According to GW (G₀W₀@HSE06), SiGe$_4$ (R$\bar{3}$m) has a theoretical direct gap E$_g$,dir of 1.229 eV. When Si0.2Ge0.8 (hexagonal (lonsdaleite, 2H) random alloy, P63/mmc) is measured, the band gap is 0.57 eV (nanostructure, 4 K, photoluminescence).
At the rev-vdW-DF2 level, CsInBiH (P3m1) (remark: doubtful: the gap is so narrow that the bands may be crossed or inverted) shows a theoretical direct gap E$_g$,dir of 0.025 eV.
At the DD-PBE0 level, C$_{14}$H$_{14}$N$_4$O$_4$ (P$\bar{1}$) (+4.5% equibiaxial strain in (100)) shows a theoretical direct gap E$_g$,dir of 5.072 eV.
According to evGW0@r2SCAN, Ca$_2$CdO$_3$ (P$\bar{3}$m1) (lattice parameters set to Ca$_2$MgO$_3$ values) has a theoretical direct gap E$_g$,dir of 5.269 eV.
According to r2SCAN+D3(BJ), C5H6N2O5 (P-1) (remark: doubtful: the cell isn't fully relaxed) has a theoretical direct gap E$_g$,dir of 2.916 eV.
At the HISS level, 15R-ZnS (R3m) shows a theoretical direct gap E$_g$,dir of 3.956 eV and an energy difference ΔE with respect to the P3m1 phase of 0.55 meV/atom. In experiments on ZnS (sphalerite, F-43m), the band gap is 3.6 eV.
According to vdW-DF2, AgLi$_2$IrH$_6$ (P$\bar{3}$m1) (-0.5% equibiaxial strain in (0001)) has a theoretical direct gap E$_g$,dir of 2.946 eV.
According to r2SCAN0, TaNb$_2$VO$_{10}$ (Cm) (P = 8 GPa) has a theoretical direct gap E$_g$,dir of 3.893 eV.
According to LDA, elemental chlorine (Cl) (Cmce) (uniaxial strain ∥ [100]: +0.75%) has a theoretical direct gap E$_g$,dir of 2.467 eV.
According to LC-ωPBE, Ba$_4$Ta$_2$O$_9$ (P6$_3$/m) (P = 12 GPa) has a theoretical direct gap E$_g$,dir of 11.28 eV.
At the evGW@r2SCAN level, LaGaWO$_6$ (P312) shows a theoretical direct gap E$_g$,dir of 5.329 eV.
At the LDA level, Sr$_2$SnI$_6$ (R$\bar{3}$m) shows a theoretical direct gap E$_g$,dir of 2.035 eV.
At the TASK level, Hf$_4$SnS$_9$Se (P3m1) (P = 2 GPa) shows a theoretical direct gap E$_g$,dir of 2.179 eV.
According to HSE06, molybdenum(VI) sulfide (MoS$_3$) (P6$_3$) has a theoretical direct gap E$_g$,dir of 1.141 eV.
According to revM06, In$_4$Al$_2$NAs$_5$ (P3m1) has a theoretical direct gap E$_g$,dir of 1.270 eV.
At the HSE06 level, Ba$_3$As$_2$O$_8$ (R$\bar{3}$m) (lattice parameters set to Ba$_3$Nb$_2$O$_8$ values) shows a theoretical direct gap E$_g$,dir of 5.967 eV and a direction-averaged hole mass m$_h$ (harmonic mean) of 2.583 m_0.